Calculated properties

| Crystal | Symmetry | System | measured | Functional | Remark | Result |
|---|---|---|---|---|---|---|
| Ru2PbCaO6 | No. 121 | - | - | DFT-PBEsol | - | density of states within about 0.2 eV of the Fermi energy 0.677 states/eV per atom; spin polarization near the Fermi level -30.32 %; largest atomic spin magnetic moment 0.694 Bohr magnetons |
| ZnMgO2 | No. 160 | -4.5% biaxial strain in the (0001) plane, other dimensions held | Mg0.5Zn0.5O (alloy): band gap 4.5 eV (film) | HSE06@PBE | - | theoretical E_gap 3.60 eV |
| MoW2O9 | No. 65 | +1.5% biaxial strain in the (100) plane | - | MACE-MPA-0 (machine-learned potential) | - | E_strained − E_unstrained 8.908 meV/atom; mean in-plane normal stress in the tension-positive convention 5.918 GPa |
| GaAg2YH8 | No. 82 | - | - | DFT (LDA) | doubtful: it includes the strain energy of another functional's geometry | heat of formation -0.08 eV/atom |
| Mg2GeSiO6 | No. 146 | - | - | HSE06@PBE | - | theoretical minimum vertical band gap 6.646 eV |
| Fe3OsB4 | No. 6 | +2% biaxial strain in the (001) plane | - | DFT-PBE | - | net magnetic moment μ 0.56 μB per atom |
| VZrHf2S8 | No. 164 | - | - | DFT (LDA) | - | largest atomic spin magnetic moment 1.068 Bohr magnetons |
| LiGe | No. 71 | - | LiGe (I41/a): density 3.75 g/cm³ | DFT (r2SCAN) | - | mass density 3.332 g/cc; average nearest-neighbor distance ⟨dNN⟩ 2.450 Å; a-axis length 4.290 Å; unit-cell parameter b 5.552 Å; c 6.660 Å; average distance from the Ge site to the atoms in its nearest-neighbour shell 2.311 Å |
| SnSi3C4 | P-43m | +0.8% uniaxial strain along [111] | - | DFT (r2SCAN) | - | theoretical minimum vertical band gap 2.051 eV |
| Eu4Zn3Si5 | P-6m2 | - | - | PBE+U | - | largest atomic spin magnetic moment 6.720 Bohr magnetons |
| Ge2As2Te5 | P-3m1 | - | - | rVV10 | doubtful: the k-points may have missed a band edge, or a crossing of bands | CBM effective mass 0.08 m_0 |
| Fe3Zr2Ge | No. 194 | -2.4% biaxial strain in the (0001) plane | unstrained Fe3Zr2Ge (MgZn2 type, P63/mmc): a = 5.02, c = 8.169 Å | DFT (LDA) | - | a-axis length 4.795 Å; c 8.072 Å; mass density 8.732 g/cc; average nearest-neighbor distance ⟨dNN⟩ 2.509 Å; minimum first-shell distance around Ge 2.473 Å; largest Ge–ligand distance in the first coordination shell 2.473 Å |
| InSc6N7 | No. 71 | +2.25% shear strain between [100] and [001] | - | DFT (LDA) | doubtful: the gap is so narrow that the bands may be inverted | CBM effective mass 0.24 m_0 |
| HfSrO3 | No. 221 | on the lattice of SrTiO3 | HfSrO3 (Pnma): band gap 6.1 eV (film, spectroscopic ellipsometry) | GW (G₀W₀@PBE) | - | theoretical minimum vertical band gap 5.897 eV |
| HgMg2SeTe2 | No. 156 | - | - | HSEsol | - | theoretical minimum vertical band gap 1.331 eV |
| 1T-HfS2 | P-3m1 | - | highest zone-centre phonon 340.2 cm⁻¹ (1T, 300 K, Raman scattering) | PBE+D3(BJ) | without LO-TO splitting | top zone-centre optical mode 333 cm⁻¹ |